Calculated properties

We ran GFN1-xTB (tight binding) on In3P2As [P-3m1] (+1% axial strain along [0001] at fixed cross-section) and found that its strain energy is 0.858 meV atom⁻¹ and its uniaxial stress σ (positive in tension) is 1.236 GPa.
When Nb2TaVC4 [R-3m] is calculated with DFT-PBEsol, the density of states N(E) averaged over approximately EF ± 0.2 eV is 0.408 states/eV per atom, the Voigt–Reuss–Hill shear modulus is 215.8 GPa, the Hill-averaged Young's modulus is 529.8 GPa, the elastic stiffness constant C11 is 599.9 GPa, the elastic stiffness constant C12 is 167.5 GPa and the elastic stiffness constant C13 is 206.9 GPa.
When Ni2In-type calcium hydride (input structure: Cmcm, No. 63) is calculated with DFT (LDA), the formation energy per atom is -0.7 eV per atom. Experimentally, CaH2 (Pnma) has a formation enthalpy of -186.2 kJ/mol, or -0.6433 eV/atom (298 K).
We ran r2SCAN+D3(BJ)-ATM on SrTaNO2 [P4mm] and found that its low-frequency dielectric constant is 35. In the lab, SrTaNO2 (alloy, I4/mcm) shows a static permittivity of 80 (film, capacitance).
When RbAgF2 [R-3m] is calculated with RPA@r2SCAN, the formation energy per atom is -1.9 eV per atom.
When 3R-molybdenum disulfide [R3m] (-1.5% [11-20] uniaxial strain) is calculated with BEEF-vdW, the theoretical bandgap energy is 1.3 eV.
When Na2LaBiSe3S [Pm] is calculated with optB88-vdW, the ΔH_mix relative to Na2LaBiS4 (P2/m) and Na2LaBiSe4 (P2/m) is 8.514 meV atom⁻¹.
We ran DFT-HSE06 on Li2ScBiTe4 [P2/m] (keeping the Li2YBiTe4 lattice) (remark: without LO-TO splitting) and found that its highest optical phonon frequency at Γ is 227 cm⁻¹.
When Ti2TaIr [P42/mmc] is calculated with WC, the density of states N(E) averaged over approximately EF ± 0.2 eV is 1.057 states/eV per atom.
When LaRu2Si2B [P4/mmm] is calculated with DFT-PBEsol (remark: without LO-TO splitting), the highest optical phonon frequency at Γ is 585 cm⁻¹.
We ran DFT-r2SCAN on CdMg2S2Se [R3m] (under 4 GPa pressure) (remark: without LO-TO splitting) and found that its highest optical phonon frequency at Γ is 372 cm⁻¹.
When Sc2Co4BCSi2 [Amm2] is calculated with PET-OMat-S (machine-learned potential), the lowest ω_opt(Γ) (< 0 if imaginary) is 135.7 cm⁻¹.
When Co2FeGa [P4/mmm] (on the lattice of Co2FeAl) is calculated with BLYP, the net spin moment is 1.2 μB per atom. As measured, unstrained Co2FeGa (Fm-3m) has a saturation moment per atom of 1.292 μB.
When Mo2WB2 [P4/mbm] is calculated with revTPSS, the mean atomic volume is 11 Å3/atom.
When beta-gallium oxide [C2/m] (-2% [010] uniaxial strain) is calculated with DFT-r2SCAN, the theoretical Eg^dir is 3.141 eV. When unstrained Ga2O3 (β, C2/m) is measured, the smallest direct gap is 4.9 eV (ARPES).
When Ca2MgNAs [P4/mmm] is calculated with DFT-PBEsol, the K0 is 72 GPa.